First-principles data

crystal; space group; system; method; result; expt.
NaCl-type SnS; -; -; DFT-r2SCAN; Θ_D (elastic) 292.3 K; SnS (Pnma): Debye temperature = 198 K (from elastic constants, ultrasonic pulse echo)
Ge1 I6 Zn1; -; two-dimensional crystal; DFT-PBE; "avg. NN distance r_NN 2.801 Å; height difference Δz between the highest and lowest atoms 3.265 Å; lattice parameter a 7.130 Å; average I-site bond length (2 nearest neighbors) 2.822 Å"; -
Cs3 Nb1 O8; I-42m; -; DFT-PBEsol; "density 4.624 g cm⁻³; avg. NN distance r_NN 1.894 Å; lattice parameter a 7.372 Å; c-axis length 8.188 Å; average distance from the Cs site to its first coordination shell 3.182 Å"; a = 7.395 Å (powder X-ray diffraction)
Ta1 W4; R-3m; -; DFT-PBE; formation energy from the elements -0.1 eV per atom; -